First-principles data

With PBEsol, we obtain for a neutral Ti vacancy (site 1 of 2) in Hf3ZrTi2N6 (space group P1) (36-atom cell) a mean density of states in a window of roughly ±0.4 eV centred on E_F of 0.299 states/eV per atom.
With r2SCAN, we obtain for a (1 0 0)-oriented surface of V-Pt-Ga compound VPtGa (space group I4mm, No. 107) (9.7-Å-thick slab) a mean density of states in a window of roughly ±0.2 eV centred on E_F of 0.499 states/eV per atom.
With HISS, we obtain for a (0 1 0)-oriented surface of BaSr4O5 (barium strontium oxide) (space group C2/m, No. 12) (7.3-Å-thick slab) (remark: doubtful: it includes the strain energy of another functional's geometry) a surface formation energy of 1.1 J/m^2.
With DD-RSH-CAM+SOC, we obtain for CaIn2As2O7 (space group R32, No. 155) a calculated maximum gap around the Fermi energy of 5.835 eV and a calculated HOMO-LUMO gap of 5.835 eV.
With BLYP, we obtain for a substitutional Pt impurity at the Ni site in D011 NiAl3 (1/8 substitution) (remark: doubtful: it includes the strain energy of another functional's geometry) a ΔE_sub of -1.1 eV.
With r2SCAN, we obtain for Ti2GaN MAX phase a cell parameter a of 3.001 angstrom and a cell length c of 13.27 angstrom. In experiments on Ti2GaN (P63/mmc), a = 3.003 Å (hexagonal).
With HISS+SOC, we obtain for the (11-20) surface of PtB (space group P-3m1) (4.6 Å film) a calculated bandgap energy of 0.0 eV.
Calculations on Hf5Sb3 (hafnium antimonide) (space group Fmmm, No. 69) with rev-vdW-DF2 yield a mean density of states in a window of roughly ±0.4 eV centred on E_F of 0.487 states/eV per atom.
With r2SCAN, we obtain for a (100) thin film of Pd-Cu compound Pd7Cu5 (~7 Å thick ({10-10} of the parent hexagonal lattice)) a mean density of states in a window of roughly ±0.2 eV centred on E_F of 1.312 states/eV per atom.
Calculations on the Sc-Rh-Pd-Ga compound Sc3Rh2PdGa3 (space group P-62m, No. 189) with PET-OMat-S (machine-learned potential) yield an elastic stiffness constant C44 of 55.74 GPa, a Poisson's ratio from the Hill-averaged bulk and shear moduli of 0.341, a v_L (polycrystal) of 4.798 km s⁻¹, a transverse sound velocity v_t of the polycrystalline aggregate of 2.356 km s⁻¹ and a θ_D from the mean sound velocity of 305.3 K.
With optB86b-vdW, we obtain for a (11-20)-oriented surface of NiAuSnSb (nickel gold tin antimonide) (space group P3m1, No. 156) (4.1-Å-thick slab) a calculated bandgap energy of 0.0 eV.
With r2SCAN, we obtain for LaInF6 (lanthanum indium fluoride) (space group Fm-3m, No. 225) a cell parameter a of 8.814 angstrom.
Calculations on Ag2B2SSe3 (space group C2, No. 5) with HSE06 yield a ΔH_f of -0.2 eV per atom.
With r2SCAN+SOC, we obtain for Cs2Cu2SSe (space group Amm2) a CBM effective mass of 0.41 m_0.
With HSE06, we obtain for Hf substituting for Zr (14-fold site) in Zr9Mo4O3 (space group P63/mmc) (1 in 18) a mean density of states in a window of roughly ±0.4 eV centred on E_F of 0.470 states/eV per atom.
With MACE-MPA-0 (machine-learned potential), we obtain for NiSe (nickel selenide) (space group P63/m, No. 176) a ΔH_f of -0.2 eV per atom. Experimentally, NiSe (phase not stated) has a formation enthalpy of -74.893 kJ/mol.
With r2SCAN-L, we obtain for MgZn3O4 (magnesium zinc oxide) (space group Cmcm, No. 63) a calculated maximum gap around the Fermi energy of 1.617 eV and a calculated HOMO-LUMO gap of 1.617 eV. Experimentally, Mg0.25Zn0.75O (alloy, wurtzite, P63mc) has a band gap of 3.8 eV (film, 300 K, optical absorption).
With SG4, we obtain for a neutral interstitial Cu atom in Cs2Pt2NiSe4 (cesium platinum nickel selenide) (space group Fmmm, No. 69) (cell size N_atoms = 36) a calculated maximum gap around the Fermi energy of 0.437 eV and a calculated HOMO-LUMO gap of 0.000 eV.
Calculations on a (0 1 0)-oriented surface of LaO2 (lanthanum oxide) (space group Immm, No. 71) (13.2-Å-thick slab) with HSE12+SOC yield a calculated bandgap energy of 5.2 eV.
With PBEsol, we obtain for the Ag-In-Sn compound AgInSn (space group F-43m, No. 216) a bulk modulus B of 64 GPa.
Calculations on a (0 1 0)-oriented surface of Fe-Co-Pt compound FeCoPt2 (space group Cm, No. 8) (5.4-Å-thick slab) with vdW-DF-cx yield a mean density of states in a window of roughly ±0.2 eV centred on E_F of 1.022 states/eV per atom, a near-E_F spin polarization of -66.26 % and a max. atomic spin moment m_s of 3.154 μ_B.
Calculations on a (11-20)-oriented surface of PbS (lead sulfide) (space group P63/mmc, No. 194) (4.1-Å-thick slab) with HSEsol yield an ionization potential (IP) of 5.3 eV. Measurements on PbS (Fm-3m) find an ionisation energy of 5 eV (photoemission threshold).
Calculations on Zn4In4Ga3Ge (zinc indium gallium germanide) (space group P1, No. 1) with HSE06 yield a calculated bandgap energy of 0.0 eV.
With PBEsol+DMFT, we obtain for a (1 1 0)-oriented surface of FeCr2Se4 (iron chromium selenide) (space group C2/m, No. 12) (6.8-Å-thick slab) a calculated bandgap energy of 0.0 eV.
With LDA, we obtain for a neutral Zn vacancy defect in Ca-Zn-Al compound Ca4ZnAl (space group P4/mmm, No. 123) (24-atom supercell, elemental reference states) (remark: doubtful: it includes the strain energy of another functional's geometry) a formation enthalpy of 1.1 eV.
With r2SCAN, we obtain for a substitutional Br impurity at the Se site in CdHgSe2 (cadmium mercury selenide) (space group I-42d, No. 122) (1/16 substitution) a cell parameter a of 6.200 angstrom, a cell length c of 12.40 angstrom, an average distance from the dopant site to its 4 nearest neighbors of 2.991 angstrom and a relative change in volume per atom of 2.054 %.
With PBEsol, we obtain for LaIrGa3 (space group Fmm2) a mean density of states in a window of roughly ±0.4 eV centred on E_F of 0.561 states/eV per atom.
Calculations on a (1 0 0)-oriented surface of Fe-Pt compound FePt (space group C2/m, No. 12) (4.3-Å-thick slab) with vdW-DF2 yield a work function φ of 5.1 eV.
Calculations on a substitutional Na impurity at the Cu site in infinite-layer CaCuO2 (1/8 substitution) with r2SCAN+SOC yield a ΔE_sub of -0.7 eV.
With HSE06, we obtain for Mg2Rh5CoB2 (space group P4/mbm) a mean density of states in a window of roughly ±0.4 eV centred on E_F of 0.253 states/eV per atom and a max. atomic spin moment m_s of 2.475 μ_B.
Calculations on Sn2SeS (space group Pm, No. 6) with rev-vdW-DF2 yield a D_calc of 5.634 g/cc, an avg. NN distance r_NN of 2.684 angstrom, a mean bond length at the Se site for 5-fold coordination of 2.935 angstrom and a mean bond length at the S site for 5-fold coordination of 2.922 angstrom.
Calculations on Mg2Ir2Al (space group Immm) with HSE12s yield a mean density of states in a window of roughly ±0.2 eV centred on E_F of 0.250 states/eV per atom.